Calculated properties

With LDA, we obtain for h-BN [P63/mmc] a volume of 9 Å³ per atom. In experiments on it, the volume is 9.04 Å³/atom (diffraction).
With SevenNet-0 (machine-learned potential), we obtain for Sn2SSe [P4/mmm] (-1.6% uniaxial strain along [100]) an energy relative to the unstrained cell of 0.769 meV/atom and a uniaxial stress, positive in tension of -0.573 GPa.
With PET-MAD-S 1.6 (machine-learned potential), we obtain for TiNbAlC [P-3m1] (-1.5% biaxial strain in the (0001) plane) an energy relative to the unstrained cell of 6.709 meV/atom and a mean in-plane stress, positive in tension of -5.195 GPa.
Calculations on Ruddlesden–Popper Li2SrNb2O7 [I4/mmm] with PBE yield a volume of 12 Å³ per atom. Measurements on it find a volume of 11.76 Å³/atom (diffraction).
With PBE+U, we obtain for ScCrB2O6 [R-3] a formation energy of -3.0 eV per atom.
Calculations on Pb4S2SeTe [P2/m] (-0.5% biaxial strain in the (001) plane) with PBE yield a volume of 30 Å³ per atom.
Calculations on GaAl2As3 [P3m1] with GFN1-xTB (tight binding) yield a volume of 22 Å³ per atom.
With PBE, we obtain for fergusonite YTaO4 [C2/c] (remark: doubtful: it includes the strain energy of another functional's geometry) a formation energy of -3.2 eV per atom. As measured, it has a formation enthalpy of -2067 kJ/mol (powder, 298 K, oxide melt solution calorimetry).
Calculations on Rb2CrF6 [Fm-3m] (+2% biaxial strain in the (001) plane) with PBEsol yield a spin polarisation near the Fermi level of 100 %, a largest spin moment on one atom of 1.885 μB, an energy relative to the unstrained cell of 0.456 meV/atom and a mean in-plane stress, positive in tension of 0.491 GPa.
With HSE06, we obtain for cubic perovskite BaRuO3 [Pm-3m] a calculated band gap of 0.0 eV.
With HSE06@PBE, we obtain for Sn3HfO8 [Pmmm] a calculated band gap of 3.4 eV.
With PBEsol, we obtain for SrCaTi2O6 [I-42m] (-1.6% biaxial strain in the (001) plane) a lattice constant a of 5.326 Å, a lattice constant c of 7.902 Å, a density of 4.732 g/cm³, a mean distance to the nearest neighbour of 2.046 Å, a shortest distance from O to its first shell of neighbours of 1.926 Å and a longest distance from O to its first shell of neighbours of 1.976 Å.
Calculations on NbBSn2 [R3m] with PBEsol yield a density of states within about 0.2 eV of the Fermi level of 0.483 states/eV per atom and a mean Fermi velocity of 4.904 10⁵ m/s.
Calculations on InGaPAs [Pmm2] (-0.5% biaxial strain in the (100) plane) with GW (G₀W₀@PBE) yield a calculated smallest direct gap of 0.577 eV.
Calculations on LaAg [Pm-3m] with CHGNet 0.3.0 (machine-learned potential) yield a bulk modulus of 49 GPa. In experiments on LaAg (Pm-3m), the bulk modulus is 48.9 GPa (270 K, from measured elastic constants).
Calculations on a sheet of HfSeO with r2SCAN yield a calculated smallest direct gap of 2.066 eV.
Calculations on In2Ga2N3As [P3m1] (at 3 GPa) with PBE+D3(BJ) (remark: doubtful: the k-mesh, or the interpolation on it, may be too coarse) yield a density of states within about 0.2 eV of the Fermi level of 0.220 states/eV per atom.
Calculations on tetragonal WSi2 with PW91 yield a calculated band gap of 0.0 eV. As measured, WSi2 (hexagonal, P6222) has a band gap of 0.4 eV (film, from temperature dependence of resistivity, resistivity versus temperature).
Calculations on InAlSbAs [Pmm2] with HSE06 yield a calculated smallest direct gap of 0.730 eV.
Calculations on TaVN2 [P-6m2] (P-6m2 order with 100% unlike pairs) with optB88-vdW yield a calculated band gap of 0.0 eV.
Calculations on ZnCd3Se4 [I-42m] (-0.8% uniaxial strain along [110]) with LDA yield an energy relative to the unstrained cell of 0.158 meV/atom and a uniaxial stress, positive in tension of -0.286 GPa.
With PBE, we obtain for KBiNb2O6 [P4/mmm] (at 10 GPa) a volume of 13 Å³ per atom.
Calculations on a sheet of ZrSn3S8 with HSE06@PBE yield a calculated band gap of 1.7 eV.
Calculations on NaInO2 [R-3m] (at 4.5 GPa) with PET-OMat-S+D3(BJ) (machine-learned potential) yield a volume of 12 Å³ per atom.
Calculations on KNaGeAs2 [Ima2] with LDA yield a formation energy of -0.4 eV per atom.
Calculations on InGa2N3 [P3m1] with PBE yield a lattice constant a of 3.330 Å, a lattice constant c of 8.220 Å, a density of 6.231 g/cm³ and a mean distance to the nearest neighbour of 1.991 Å.
Calculations on CdHgZn3Te5 [Cm] (+3% uniaxial strain along [001], other dimensions held) with HSE06@PBE yield a calculated band gap of 1.3 eV.
Calculations on In2Ga2P3As [R3m] (-3% biaxial strain in the (0001) plane) with PBEsol yield a strain normal to the (0001) plane of 1.673 %.
Calculations on shandite-type Ni3Sn2S2 [R-3m] (+1% biaxial strain in the (10-10) plane) with PBEsol yield a density of states within about 0.2 eV of the Fermi level of 0.524 states/eV per atom, an energy relative to the unstrained cell of 1.483 meV/atom and a mean in-plane stress, positive in tension of 1.490 GPa.
With optB86b-vdW, we obtain for a sheet of WTiMoS6 (-0.5% uniaxial strain in its plane, at right angles to a shortest lattice vector) an ionization potential of 6.3 eV.
Calculations on WMoO6 [P4mm] (-2.4% biaxial strain in the (001) plane, other dimensions held) with PBEsol yield a mean distance to the nearest neighbour of 1.795 Å and a longest distance from Mo to its first shell of neighbours of 1.856 Å.
With PBE, we obtain for TaMnB4 [P63mc] (spins alternating (0001) planes) a net magnetic moment of 0.0 μB per atom.